{"formula": "Zr3PtSe8", "sg": "P-3m1", "case": "at 6 GPa", "xc": "HSE06+D3(BJ)", "volume [Å^3/atom]": 20.6}
{"formula": "Tl3VS4", "sg": "I-43m", "xc": "DFT (PBEsol)", "volume [Å^3/atom]": 25.7, "experiment": "volume = 26.41 Å³/atom (diffraction)"}
{"formula": "MnCo2Al", "sg": "Fm-3m", "case": "+0.8% biaxial strain in the (001) plane", "xc": "HSE12s", "remark": "doubtful", "volume [Å^3/atom]": 14.4}
{"formula": "BaCdCO3F2", "sg": "P6_3/m", "xc": "DFT (PBEsol)", "volume [Å^3/atom]": 13.2}
{"formula": "VNi", "sg": "P4/mmm", "xc": "HISS+SOC", "volume [Å^3/atom]": 11.4}
{"formula": "VReS3Te", "sg": "P3m1", "xc": "r²SCAN+D3(BJ)", "volume [Å^3/atom]": 18.3}
{"formula": "ZrSc5Ru2Pt4", "sg": "I4/mmm", "xc": "r2SCAN meta-GGA", "volume [Å^3/atom]": 17.4}
{"formula": "Rb2Ra2SO2", "sg": "C2/m", "xc": "HSE06 hybrid DFT", "volume [Å^3/atom]": 32.5}
{"formula": "TeSbI", "sg": "P3m1", "xc": "r²SCAN+D3(BJ)", "volume [Å^3/atom]": 36.5, "experiment": "TeSbI (C2/m): volume = 34.63 Å³/atom (diffraction)"}
{"formula": "Ba3Hf2O7", "sg": "I4/mmm", "xc": "HSE06 hybrid DFT", "volume [Å^3/atom]": 15.8}
{"formula": "HfGe2", "sg": "P6_222", "xc": "r²SCAN+SOC", "volume [Å^3/atom]": 17.6, "experiment": "HfGe2 (Cmcm): volume = 18.03 Å³/atom (diffraction)"}
{"formula": "MgZnNa2F6", "sg": "Fm-3m", "xc": "DFT-LDA", "volume [Å^3/atom]": 11.6}
{"formula": "IBr", "sg": "P2_1/c", "case": "at 4 GPa", "xc": "rVV10", "volume [Å^3/atom]": 31.0}
{"formula": "Zn2Cd4SeTe5", "sg": "P3m1", "case": "biaxial ε_∥ = +1.5%, (0001) plane", "xc": "Stillinger-Weber (force field)", "volume [Å^3/atom]": 31.5}
{"formula": "LaV2Si2C", "sg": "P4/mmm", "xc": "PET-OMAD-S (machine-learned potential)", "volume [Å^3/atom]": 15.0}
{"formula": "Cs2K2OIBr", "sg": "I4mm", "xc": "MACE-MPA-0 (machine-learned potential)", "volume [Å^3/atom]": 39.7}